DFT results

DFT-PBE gives cubic caesium antimonide (Fm-3m, No. 225) a unit-cell edge length a of 9.351 Å, a mass density of 4.229 g/cc, an avg. NN distance r_NN of 4.049 Å and a Sb–neighbour distance averaged over the 8 closest atoms of 4.049 Å. Experiment gives it a = 9.128 Å (powder) and a density of 4.4 g/cm³ (cubic).
DFT-PBEsol predicts that rhombohedral elemental silver (R-3m, No. 166) has a unit-cell edge length a of 2.850 Å, a length of lattice vector c of 21.29 Å, a mass density of 10.76 g/cc, an avg. NN distance r_NN of 2.850 Å and a shortest nearest-neighbor distance of 2.850 Å. When Ag (Fm-3m) is measured, the density is 10.5 g/cm³ (pure).
DFT-PBEsol predicts that an In substitutional on Hg (InHg) (site 1 of 2) in trigonal cadmium mercury sulfide (CdHg₂S₃) (P3m1, No. 156) (substituted fraction x = 1/8) has a unit-cell edge length a of 4.168 Å, a length of lattice vector c of 10.19 Å, a ⟨d⟩ from the doped site to its 4 NNs of 2.507 Å and a relative change in volume per atom of 1.026 %.
DFT-PBE predicts that vanadium at a substitutional site in hcp indium metal (P6₃/mmc, No. 194) (substituted fraction x = 1/36) has a unit-cell edge length a of 3.360 Å, a length of lattice vector c of 5.542 Å, a ⟨d⟩ from the doped site to its 12 NNs of 3.261 Å and a relative change in volume per atom of -1.937 %.
rev-vdW-DF2 predicts that Se substituting for Te (next to 3 Mo) in WMoTe4 (P-6m2) (1 in 16) has a unit-cell edge length a of 3.520 Å, a length of lattice vector c of 14.05 Å, a ⟨d⟩ from the doped site to its 3 NNs of 2.560 Å and a relative change in volume per atom of -1.152 %.
DFT (r2SCAN) gives tetragonal thorium(IV) chloride (I4₁/amd, No. 141) a unit-cell edge length a of 8.540 Å and a length of lattice vector c of 7.602 Å. As measured, it has a = 8.473, c = 7.468 Å (tetragonal).
DFT (r2SCAN) gives C15 ZrMo₂ a unit-cell edge length a of 7.600 Å. In the lab, ZrMo2 (Fd-3m) shows a = 7.596 Å (C15).
rev-vdW-DF2 gives Bi substituting for Se (next to 3 Mo) in TaMoSe4 (P-6m2) (1 in 16) a unit-cell edge length a of 3.387 Å, a length of lattice vector c of 13.01 Å, a ⟨d⟩ from the doped site to its 3 NNs of 2.890 Å and a relative change in volume per atom of 1.175 %.
DFT-PBE predicts that a La substitutional on Ba (LaBa) in rhombohedral barium titanium oxide (biaxial ε_∥ = -1% on (0001), doping level 1/7) has a unit-cell edge length a of 5.691 Å, a length of lattice vector c of 6.981 Å, a ⟨d⟩ from the doped site to its 12 NNs of 2.775 Å and a relative change in volume per atom of -1.891 %.
DFT (LDA) gives a Zn substitutional on Al (ZnAl) (next to 4 Al, 5 Ta and 3 Ti) in monoclinic TiTaAl₂ intermetallic (C2/m, No. 12) (substituted fraction x = 1/18) a unit-cell edge length a of 11.72 Å, a lattice parameter b of 3.929 Å, a length of lattice vector c of 8.986 Å, a ⟨d⟩ from the doped site to its 12 NNs of 2.795 Å and a relative change in volume per atom of -0.320 %.
DFT-PBE gives monoclinic indium gallium aluminum antimonide (InGa₂Al₂Sb₅) (Cm, No. 8) a unit-cell edge length a of 14.75 Å, a lattice parameter b of 4.450 Å, a length of lattice vector c of 10.89 Å, a mass density of 4.896 g/cc, an avg. NN distance r_NN of 2.703 Å and a cell angle beta (conventional cell) of 119.5 °.
DFT-PBEsol gives a B substitutional on C (BC) (site 2 of 6) in trigonal ZrSiC₂ (P3m1, No. 156) (substituted fraction x = 1/24) a unit-cell edge length a of 3.306 Å, a length of lattice vector c of 16.80 Å, a ⟨d⟩ from the doped site to its 4 NNs of 2.052 Å and a relative change in volume per atom of 0.969 %.
DFT-PBEsol predicts that CdZn3S2Se2 (Cmm2) has a unit-cell edge length a of 7.907 Å, a lattice parameter b of 7.952 Å and a length of lattice vector c of 5.606 Å.
DFT (r2SCAN) predicts that orthorhombic cobalt nickel boride (CoNiB) (Ima2, No. 46) has a unit-cell edge length a of 4.177 Å, a lattice parameter b of 4.967 Å and a length of lattice vector c of 4.964 Å.
DFT-PBEsol gives Si2GeC (Cm) a unit-cell edge length a of 12.60 Å, a lattice parameter b of 3.451 Å, a length of lattice vector c of 6.121 Å, a mass density of 3.884 g/cc, an avg. NN distance r_NN of 2.039 Å and a cell angle beta (conventional cell) of 115.2 °.
DFT-PBE gives an O substitutional on N (ON) (site 1 of 2) in beta-trisilicon tetranitride (substituted fraction x = 1/16) a unit-cell edge length a of 7.673 Å, a length of lattice vector c of 2.948 Å, a ⟨d⟩ from the doped site to its 3 NNs of 1.824 Å and a relative change in volume per atom of 1.106 %.
DFT (r2SCAN) predicts that Se substituting for Cl (site 2 of 4) in KFeCl4 (P21/c) (1 in 16) has a unit-cell edge length a of 7.369 Å, a lattice parameter b of 10.04 Å, a length of lattice vector c of 11.85 Å, a mean dopant–nearest-neighbour distance of 2.285 Å and a relative change in volume per atom of -0.085 %.
r2SCAN+D3(BJ) predicts that a Hf substitutional on Zr (HfZr) in hexagonal zirconium(III) chloride (P6₃/mcm, No. 193) (16.7% Hf-doped) has a unit-cell edge length a of 6.338 Å, a length of lattice vector c of 5.993 Å, a ⟨d⟩ from the doped site to its 6 NNs of 2.501 Å and a relative change in volume per atom of -0.443 %.
DFT-PBE predicts that orthorhombic GeSiO₄ (Cmmm, No. 65) has a unit-cell edge length a of 6.126 Å, a lattice parameter b of 6.201 Å and a length of lattice vector c of 2.801 Å.
DFT (r2SCAN) predicts that a Si substitutional on Ga (SiGa) (site 2 of 3) in monoclinic gallium aluminum antimonide (GaAlSb₂) (Pm, No. 6) (substituted fraction x = 1/6) has a unit-cell edge length a of 7.563 Å, a lattice parameter b of 4.376 Å, a length of lattice vector c of 10.65 Å, a ⟨d⟩ from the doped site to its 4 NNs of 2.655 Å and a relative change in volume per atom of 0.549 %.
DFT-PBEsol gives a Sc substitutional on Zr (ScZr) in C15 ZrNi₂ (25% Sc-doped) a unit-cell edge length a of 6.854 Å, a ⟨d⟩ from the doped site to its 16 NNs of 2.871 Å and a relative change in volume per atom of -0.709 %.
DFT-PBE gives MnCoNi6 (P4/mmm) a unit-cell edge length a of 3.542 Å, a length of lattice vector c of 7.121 Å, a mass density of 8.665 g/cc, an avg. NN distance r_NN of 2.487 Å and a Co–neighbour distance averaged over the 12 closest atoms of 2.489 Å.
DFT (r2SCAN) gives monoclinic magnesium cadmium zinc oxide (MgCdZnO₃) (P2₁/m, No. 11) a unit-cell edge length a of 5.508 Å, a lattice parameter b of 3.089 Å and a length of lattice vector c of 7.599 Å.
DFT-PBE gives tetragonal potassium tantalum oxide (P4/mmm, No. 123) (biaxially strained by -1% in the (001) plane) a unit-cell edge length a of 3.988 Å and a length of lattice vector c of 4.044 Å.